DFT results

Crystal, Space group, System, Theory, Remark, Result, measured
ordered W0.25Mo0.75S2, "Cmcm, #63", -, GFN1-xTB (tight binding), doubtful: it relaxed to a cell whose proportions differ from the given one's by over 8%, bulk modulus 56 GPa, -
Sc4GeAlC2, P-6m2, +3% uniaxial strain along [0001], GGA-PBE, -, lattice constant a 3.290 Å; lattice constant c 14.99 Å; density 3.586 g/cm³; mean distance to the nearest neighbour 2.490 Å; shortest distance from Sc to its first shell of neighbours 2.274 Å; longest distance from Sc to its first shell of neighbours 2.276 Å, -
GaVC2, "P63mc, #186", -, GW (G₀W₀@PBE), -, calculated band gap 0.82 eV, -
VTaCN, "P3m1, #156", -, SevenNet-0 (machine-learned potential), -, shear modulus (Hill average) 90.63 GPa; Young's modulus (Hill average) 246.0 GPa; elastic constant C11 432.0 GPa; elastic constant C12 206.6 GPa; elastic constant C13 166.7 GPa; elastic constant C33 669.1 GPa, -
lead(II) sulfide, -, nanosheet, WC, -, ionization energy 4.41 eV, -
NaCuB2Te4, I422, -, PBE+D3(BJ), doubtful, density of states within about 0.2 eV of the Fermi level 0.124 states/eV per atom, -
ordered Ge0.125Si0.875, "Pm, #6", "+2.4% uniaxial strain along [001], other dimensions held", Tersoff (force field), -, lowest optical phonon at the zone centre (negative if imaginary) 136.8 cm⁻¹, -
gudmundite (FeSbS), -, -, GGA-PBE, -, calculated smallest direct gap 0.707 eV, -
HfTiGe2Si2, "F222, #22", -3% uniaxial strain along [100], PET-OMat-S (machine-learned potential), -, "energy relative to the unstrained cell 11.22 meV/atom; uniaxial stress, positive in tension -7.662 GPa", -
TiNiGe2, Pmn21, -2.25% uniaxial strain along [100], GGA-PBEsol, -, longest distance from Ti to its first shell of neighbours 2.644 Å; mean transverse strain 1.065 %, -
WTiO4, "Cmmm, #65", +2.25% shear strain between [100] and [010], GGA-PBE, -, density of states within about 0.2 eV of the Fermi level 0.640 states/eV per atom; energy relative to the unstrained cell 0.714 meV/atom; shear stress 0.993 GPa, -
NbZr2O6, I4/mmm, +3.6% biaxial strain in the (110) plane, PET-OMat-S (machine-learned potential), -, "energy relative to the unstrained cell 46.29 meV/atom; mean in-plane stress, positive in tension 18.20 GPa", -
InGaSc2N4, "R3m, #160", +1.5% biaxial strain in the (0001) plane, GGA-PBE, -, "hole mass (harmonic mean over directions) 0.528 m_e; energy relative to the unstrained cell 5.148 meV/atom; mean in-plane stress, positive in tension 3.905 GPa", -
tetragonal BaTiO3, P4mm, at 4 GPa, GGA-PBEsol, without LO-TO splitting, top optical phonon 509 cm-1, "BaTiO3 (P4mm) at ambient pressure: highest zone-centre phonon = 515 cm⁻¹ (single crystal, Raman)"
TiVO4, P21/m, -1.5% biaxial strain in the (100) plane, MACE-MPA-0 (machine-learned potential), -, volume 16.7 Å³/atom, -
Ge2Ga2O5, "P-3m1, #164", -, rVV10, -, mean electron mass 0.20 m_e, -
LiCuMnO2, "Pnma, #62", -, r²SCAN, -, net moment 0.99 μB/atom, -
Cr5PtNi4, "P4/mmm, #123", -, GGA-PBEsol, -, energy of formation 0.06 eV/atom, -
InBAsSb, "Pmm2, #25", -, LDA, doubtful: it includes the strain energy of another functional's geometry, energy of formation 0.30 eV/atom, -
Ni, P63/mmc, no spin, r²SCAN, -, density of states at the Fermi level 3.517 states/eV per atom; mean Fermi velocity 1.327 10⁵ m/s, -
3R-molybdenum disulphide, "R3m, #160", +1% biaxial strain in the (0001) plane, GGA-PBE, -, calculated smallest direct gap 1.658 eV, -
L12 YTl3, -, -, GGA-PBEsol, -, Poisson's ratio (Hill average) 0.347; longitudinal speed of sound in a polycrystal 2.683 km/s; transverse speed of sound in a polycrystal 1.298 km/s; elastic Debye temperature 147.1 K, -
HfZr2TiO8, Amm2, -, GGA-PBE, -, energy of formation -3.24 eV/atom, -
MnFe2Ni9, "P-3m1, #164", -1.5% biaxial strain in the (0001) plane, SevenNet-0 (machine-learned potential), -, volume 10.9 Å³/atom, -
antiperovskite La3InN, Pm-3m, -2% biaxial strain in the (001) plane, r²SCAN, -, lowest optical phonon at the zone centre (negative if imaginary) 78.87 cm⁻¹, -
RuPt2Ni, "P4/mmm, #123", -2.4% uniaxial strain along [110], GGA-PBE, without LO-TO splitting, top optical phonon 214 cm-1, -
α-tungsten(VI) oxide, "P4/nmm, #129", -, GGA-PBEsol, without LO-TO splitting, top optical phonon 1035 cm-1, -
chromium disilicide, "P6422, #181", +2.4% uniaxial strain along [0001], revPBE, -, mean electron mass 0.80 m_e, "unstrained CrSi2 (C40, P6222): electron mass = 20.2 m_e (density-of-states)"
As2Sb2SeTe5, -, nanosheet, PET-OMAD-S (machine-learned potential), -, energy of formation -0.04 eV/atom, -
Cs2Ge2Cl3Br3, Cm, +1.5% shear strain between [001] and [010], LDA, -, mean distance to the nearest neighbour 2.756 Å; shortest distance from Cs to its first shell of neighbours 3.587 Å; longest distance from Cs to its first shell of neighbours 3.871 Å, -
Ta5Ti2C6Si, "R3m, #160", -, vdW-DF-C09, doubtful: it includes the strain energy of another functional's geometry, energy of formation -0.77 eV/atom, -
HfZrGe2O8, I-4, -, SevenNet-l3i5 (machine-learned potential), -, volume 10.7 Å³/atom, -